Calculated properties

formula, symmetry, system, theory, remark, theoretical band gap E_g [eV], experiment
RhPt, R-3m, -, PBEsol+DMFT, -, 0.00, -
V4W, R-3m, pressurized to 12 GPa, hybrid DFT (HSE06), -, 0.00, -
moganite (SiO2), -, (100)-plane biaxial strain: -1.5%, hybrid DFT (HSE06), -, 7.70, "unstrained SiO2 (amorphous, fused silica): band gap = 9.0 eV (298 K)"
KGdTe2, R-3m, -, hybrid DFT (HSE06), -, 1.74, -
ordered W0.5Mo0.5Al5, P312, -, hybrid DFT (HSE06), -, 0.00, -
AcHgO6I, P312, -, AM05, -, 1.57, -
V3Te, Pm-3n, -, DFT (LDA), -, 0.00, -
zinc-blende BeSe, F-43m, +3% biaxial strain in the (001) plane, DD-r2SCANH, -, 3.67, unstrained BeSe (F-43m): band gap = 4.2 eV
L12 TiPt3, -, pressurized to 8 GPa, hybrid DFT (HSE06), -, 0.00, -
double perovskite Ba2ScTaO6, Fm-3m, -, hybrid DFT (HSE06), -, 4.70, "band gap = 4.66 eV (powder, diffuse reflectance)"
2H-Au, -, "+1% [11-20] uniaxial strain, lateral dimensions fixed", HSE12s, -, 0.00, "unstrained Au (Fm-3m): band gap = 0 eV (a metal, no gap)"
MgPt2In, Cmcm, -, hybrid DFT (HSE06), -, 0.00, -
SiC, I212121, at 10 GPa, mBJ, doubtful: so small a gap may close between the k-points, 0.04, SiC (phase not stated) at ambient pressure: band gap = 2.86 eV (indirect)
Cd3SSe2, C2/m, -, HISS+SOC, -, 0.93, -
MgLaAg2Al, I-4m2, -, DFT (r2SCAN), -, 0.00, -
LuScO3, P21/m, -, DFT-PBEsol, -, 3.92, -
Ir2CoAl3, P4/mmm, -, r2SCAN+rVV10, -, 0.00, -
BaMgIn2, Fm-3m, -, hybrid DFT (HSE06), -, 0.00, -
HfTiIr2, Imma, -, hybrid DFT (HSE06), -, 0.00, -
CsRbLi3I5, Cm, -, mTASK, -, 7.13, -
Ca4ZnO5, I4, +1.8% shear deformation between [001] and [110], vdW-DF3-opt1, -, 3.19, -
Ti2IrNi3, R-3m, -, HISS, -, 0.00, -
Cd4SSeTe2, P-42m, +4.5% shear deformation between [001] and [100], hybrid DFT (HSE06), -, 1.27, -
CeC2, I4/mmm, -, mBEEF, -, 0.00, "band gap = 0 eV (CaC2 type, metallic, no gap)"
In3Ge2Bi2, C2/m, -, OFR2, -, 0.00, -
ordered Sn0.25Si0.75, R-3m, (0001)-plane biaxial strain: +1.5%, HSE12s, -, 0.71, -
MgCuO2, Cmme, -, r2SCAN+D3(BJ), -, 0.00, -
Hf4PdCu, P4/mmm, -, TM, -, 0.00, -
K2O, Pnma, -, DD-r2SCANH+SOC, -, 5.36, -
SnSi2C, R3m, -, hybrid DFT (HSE06), -, 0.35, -
Ti3C2, R-3c, -, DFT (r2SCAN), -, 0.00, -
AlBN2, R3m, +1.5% shear deformation between [1-100] and [0001], hybrid DFT (HSE06), -, 4.15, -